- PbAt2 in P63mc, +2.4% uniaxial strain along [11-20]: rVV10 volume 45.5 Å³/atom
- CsCl-type TiRu: PBEsol volume 14.1 Å³/atom; vs measured: volume 14.42 Å³/atom (diffraction)
- trigonal intermetallic Ni$_{2}$Cu in P$\bar{3}$m1: PBEsol volume 10.6 Å³/atom
- cubic intermetallic Mo$_{6}$CuAl in Pm$\bar{3}$: PET-MAD-S 1.6 (machine-learned potential) volume 14.8 Å³/atom
- trigonal Cd$_{2}$Hg$_{4}$STe$_{5}$ in P3m1: r2SCAN volume 33.8 Å³/atom
- trigonal CsNaPH in P3m1: HSE06 volume 27.7 Å³/atom
- YCuW2O8 in P-1: HSE06 volume 13.0 Å³/atom; vs measured: YCuW2O8 (P1): volume 12.59 Å³/atom (diffraction)
- InGa3PSb3 in Amm2: PBEsol volume 27.8 Å³/atom